Calculated properties

With HSE06@PBE, we obtain for ordered Ga₀.₂₅Al₀.₇₅As (space group Cm) (+3% shear deformation between [001] and [010]) a theoretical E_g^dir of 1.664 eV. As measured, unstrained Ga0.25Al0.75As (alloy, F-43m) has a smallest direct gap of 2.42 eV (300 K, Schottky barrier photoresponse).

Calculations on ZrSi₄GeN₈ (space group I-4) (biaxially strained by +0.8% in the (001) plane) with GFN1-xTB (tight binding) yield a theoretical E_g^dir of 2.098 eV.

Calculations on AlPS₄ (space group P-42c) (biaxially strained by +3% in the (001) plane) with rev-vdW-DF2 yield a theoretical E_g^dir of 2.609 eV.

With GW (G0W0@PBE), we obtain for alpha-CaF₂ (+4.5% shear deformation between [001] and [110]) a theoretical E_g^dir of 10.89 eV. In experiments on unstrained CaF2 (Fm-3m), the smallest direct gap is 12.1 eV (far-UV reflectance).